Calculated properties

- TiNbSiGe (space group Pmm2), +1% equibiaxial strain in (001): DFT (r2SCAN) length of lattice vector a 3.621 Å, lattice parameter b 7.657 Å, c-axis lattice parameter 4.618 Å, D_calc 6.264 g/cm³, mean NN distance 2.623 Å, shortest center-to-vertex distance in the Nb coordination polyhedron 2.587 Å
- TiV2NbO8 (space group C2/m), +0.5% biaxial strain in the (010) plane: DFT (PBE) length of lattice vector a 9.389 Å, lattice parameter b 5.901 Å, c-axis lattice parameter 4.696 Å, D_calc 4.732 g/cm³, mean NN distance 1.961 Å, shortest center-to-vertex distance in the V coordination polyhedron 1.954 Å
- W3ReSe8 (space group P-6m2): PBE+D3(BJ) length of lattice vector a 3.275 Å, c-axis lattice parameter 25.47 Å, D_calc 9.613 g/cm³, mean NN distance 2.531 Å, shortest center-to-vertex distance in the Se coordination polyhedron 2.522 Å, longest Se–neighbour distance in the first coordination sphere 2.535 Å
- Mn5O8 (space group C2/m): DFT (PBEsol) (remark: doubtful: this method may have relaxed the cell to another structure than the given one) length of lattice vector a 9.566 Å, lattice parameter b 5.658 Å, c-axis lattice parameter 4.857 Å, D_calc 5.152 g/cm³, mean NN distance 1.886 Å, conventional-cell β 99.14 degrees; vs experimental value: a = 10.325 Å (9 K, neutron powder diffraction, on the paper's own axes), density = 4.85 g/cm³ (monoclinic, 293 K)